First-principles data

InSe [R3m] | HSE06@PBE | calculated E_gap: 0.9 eV [lab value: band gap 1.26 eV (300 K, Photoluminescence)]
WSSe [P-3m1], sheet, 3 layers | PBE+D3(BJ) | calculated E_gap: 0.9 eV [lab value: WSSe (P3m1): optical gap 1.89 eV (film, 1 layer, 4 K, reflectance contrast and photoluminescence)]
Ta3Ge2Si4 [C222] | GGA-PBEsol | calculated E_gap: 0.0 eV
Ir3Ce [R-3m] | WC | calculated E_gap: 0.0 eV [lab value: band gap 0 eV (a metal, no gap)]
6R-TaS2 [R3m], sheet, 1 layer | GGA-PBEsol | calculated E_gap: 0.0 eV
PTaC2 [R3m], (11-20) facet, 9.1 Å thick film | GGA-PBE | calculated E_gap: 0.0 eV
InNiTh [P-62m], (10-10) facet, 18.8 Å thick film | r²SCAN | calculated E_gap: 0.0 eV
GaSc4YN6 [Cmmm] | r²SCAN+D3(BJ)-ATM+SOC | calculated E_gap: 0.6 eV
CoVSi [Pnma], (0 1 0) facet, 7.0 Å thick film | GGA-PBEsol | calculated E_gap: 0.0 eV
TaTe2 [P6_3/mmc], two-dimensional structure, 2 monolayers | optB88-vdW | calculated E_gap: 0.0 eV [lab value: bulk TaTe2 (C2/m): band gap 0 eV (metallic, no gap)]
ferroelectric TaLiO3 | LDA | calculated E_gap: 3.6 eV [lab value: band gap 4.71 eV (UV absorption edge)]
BiTlTe2, (11-20)-oriented film, around 11 Å in thickness | PW91 | calculated E_gap: 0.0 eV
Al2AsSb [P3m1] | LDA | calculated E_gap: 0.2 eV
Sn2Ag2Co [P-6m2], (11-20) facet, 8.8 Å thick film | GGA-PBEsol | calculated E_gap: 0.0 eV
Pt2CoFe [Pmmm], (1 1 0) facet, 4.4 Å thick film | GGA-PBEsol | calculated E_gap: 0.0 eV
orthorhombic MgGeN2 | GGA-PBEsol | calculated E_gap: 2.8 eV [lab value: MgGeN2 (Pna21): band gap 4.28 eV (film, optical transmittance)]
anatase HfO2 [I41/amd], (001) surface, 10.6 Å film | GGA-PBE | calculated E_gap: 3.5 eV [lab value: bulk HfO2 (phase not stated): band gap 5.68 eV]
In4AsP2Sb [P-42m] | LDA | calculated E_gap: 0.0 eV
Zr3Ti2N5 [Immm] | GGA-PBEsol | calculated E_gap: 0.0 eV
NaSi2N3 [Cmc2_1], (1 1 0) facet, 9.5 Å thick film | LDA | calculated E_gap: 3.1 eV
TlI, (110) film, about 15 Å thick, with In for the outermost Tl | WC | calculated E_gap: 0.9 eV
Sc2CaTe2Se2 [P2/m] | HSE | calculated E_gap: 1.2 eV
monoclinic AlGaO3, (1 1 0) facet, 8.7 Å thick film | GGA-PBEsol | calculated E_gap: 2.7 eV [lab value: AlGaO3 (alloy, R-3c): band gap 6.45 eV (film, XPS energy-loss onset)]
BiMn, (10-10)-oriented film, around 11 Å in thickness | GGA-PBEsol | calculated E_gap: 0.0 eV
AlGa2As3 [Imm2], (1 0 0) facet, 8.1 Å thick film | HSE06@PBE | calculated E_gap: 1.8 eV
Ti2GeSi3 [C222_1], (1 1 0) facet, 17.9 Å thick film | GGA-PBE | calculated E_gap: 0.0 eV
Pb5S4Te [C2/m], (1 0 0) facet, 12.4 Å thick film | PW91 | calculated E_gap: 0.8 eV
Hg3PbCd2S3Se3 [P31m] | HSE | calculated E_gap: 1.2 eV
MoW2Si6 [C222], (0 0 1) facet, 6.6 Å thick film | vdW-DF-C09 | calculated E_gap: 0.0 eV
InAlB6N4P4 [Pm] | r²SCAN+D3(BJ) | calculated E_gap: 0.2 eV
LaBC [I4mm], (1 0 0) facet, 9.9 Å thick film | GGA-PBEsol | calculated E_gap: 0.3 eV
Cu [Fm-3m], (001) surface, 10.7 Å film | GGA-PBEsol | calculated E_gap: 0.0 eV [lab value: bulk Cu (Fm-3m): band gap 0 eV (a metal, no gap)]